DFT results

Calculations on CuPt-ordered Ga<sub>0.5</sub>Al<sub>0.5</sub>As with MS2 yield a mean atomic volume of 23.0 A^3/atom.
With MACE-MPA-0 (machine-learned potential), we obtain for Ba<sub>2</sub>LaHfO<sub>6</sub> (space group C2/m, no. 12) an incompressibility of 98 GPa.
Calculations on CsLiGeF6 (space group P312) (-3% biaxial strain in the (0001) plane) with PBEsol yield a strain energy of 5.125 meV per atom and an average in-plane stress (σ<sub>xx</sub> + σ<sub>yy</sub>)/2 (tensile > 0) of -1.715 GPa.
Calculations on Y2Cu2Te (space group P-6m2) with PET-OMat-S (machine-learned potential) (remark: without LO-TO splitting) yield a highest Γ-point phonon frequency of 226 cm⁻¹.
Calculations on ScAu<sub>2</sub>NiB (space group P4/mmm, no. 123) with SevenNet-0 (machine-learned potential) (remark: without LO-TO splitting) yield a highest Γ-point phonon frequency of 593 cm⁻¹.
Calculations on MgCu2In2S5 (space group Cm) with PET-OMAD-S+D3(BJ) (machine-learned potential) (remark: without LO-TO splitting) yield a highest Γ-point phonon frequency of 394 cm⁻¹.
In experiments on unstrained V3Ge (Pm-3n), the volume is 13.55 Å³/atom (diffraction). With SevenNet-0 (machine-learned potential), we obtain for A15 V<sub>3</sub>Ge (space group Pm-3n, no. 223) (+2.4% [110] uniaxial strain) a mean atomic volume of 13.6 A^3/atom.
With r2SCAN, we obtain for TaNb<sub>2</sub>Mo<sub>5</sub> (space group I4/mmm, no. 139) (-0.5% (001) biaxial strain) a lattice strain Δd/d<sub>0</sub> of the (001) planes of 0.367 %.
With HSEsol, we obtain for MgCdZnSe<sub>3</sub> (space group R3m, no. 160) (in the unit cell of MgCdZnS<sub>3</sub>) a calculated minimum direct band gap of 2.501 eV.
With PET-MAD-S 1.6 (machine-learned potential), we obtain for Ga2AlN2As (space group P3m1) a mean atomic volume of 14.2 A^3/atom.
Calculations on Ag<sub>4</sub>NiAu (space group P4/mmm, no. 123) with MACE-MPA-0 (machine-learned potential) yield an E<sub>form</sub> of 0.09 eV atom⁻¹.
With r2SCAN, we obtain for Y<sub>3</sub>AlGeO<sub>8</sub> (space group Cm, no. 8) (remark: without LO-TO splitting) a highest Γ-point phonon frequency of 740 cm⁻¹.
With r2SCAN, we obtain for ScAgGaSn (space group Pmmm, no. 47) (remark: without LO-TO splitting) a highest Γ-point phonon frequency of 237 cm⁻¹.
Calculations on LaZrCo<sub>2</sub>Ge<sub>2</sub> (space group P-3m1, no. 164) with SevenNet-0 (machine-learned potential) yield an E<sub>form</sub> of -0.68 eV atom⁻¹.
Calculations on CdPbF<sub>6</sub> (space group R-3, no. 148) with PBEsol yield a mean atomic volume of 16.3 A^3/atom.
Calculations on ordered MgAs<sub>0.5</sub>P<sub>3.5</sub> (space group P1, no. 1) (+2% (001) biaxial strain) with r2SCAN yield a lowest q = 0 optical phonon frequency ν<sub>opt</sub> (minus sign if imaginary) of 94.85 cm⁻¹.
Calculations on BaPb<sub>2</sub>S<sub>3</sub> (space group P-3m1, no. 164) with HSE06 yield an electron effective mass m* of 0.26 mₑ.
With PBEsol, we obtain for MoSiB<sub>4</sub> (space group P6/mmm, no. 191) (in the unit cell of MoAlB<sub>4</sub>) a ρ<sub>0λ</sub> along c of 9.046 10⁻¹⁶ Ω m².
With HSE06, we obtain for In<sub>3</sub>GaP<sub>3</sub>As (space group Amm2, no. 38) ((001) in-plane biaxial strain of +3%, no out-of-plane cell relaxation) a calculated minimum direct band gap of 0.795 eV, a strain energy of 20.38 meV per atom and an average in-plane stress (σ<sub>xx</sub> + σ<sub>yy</sub>)/2 (tensile > 0) of 4.083 GPa.
With r2SCAN, we obtain for HfPdAgCd (space group F-43m, no. 216) a ρ of 11.68 g/cc, a ⟨d<sub>NN</sub>⟩ of 2.857 Å, an a of 6.598 Å and an average Cd-site bond length (8 nearest neighbors) of 2.857 Å.
With r2SCAN, we obtain for GaO (space group Immm, no. 71) a longest center-to-vertex distance in the O coordination polyhedron of 2.081 Å.
Calculations on VMo<sub>6</sub> (space group R-3m, no. 166) with PET-OMat-S (machine-learned potential) yield a stiffness matrix element C44 of 120.6 GPa, a Poisson's ratio from the Hill-averaged bulk and shear moduli of 0.312, a polycrystalline longitudinal sound velocity of 6.287 km/s, an aggregate shear-wave velocity V<sub>S</sub> of 3.286 km/s and a Θ<sub>D</sub> (elastic) of 439.6 K.
Calculations on AlB<sub>3</sub>P<sub>2</sub>As<sub>2</sub> (space group P3m1, no. 156) (+2% (0001) biaxial strain) with HSE06 (remark: doubtful) yield a calculated E<sub>g</sub> of 0.31 eV.
With HSE06, we obtain for MgCo<sub>2</sub>P<sub>2</sub> (space group I4/mmm, no. 139) a calculated E<sub>g</sub> of 0.00 eV.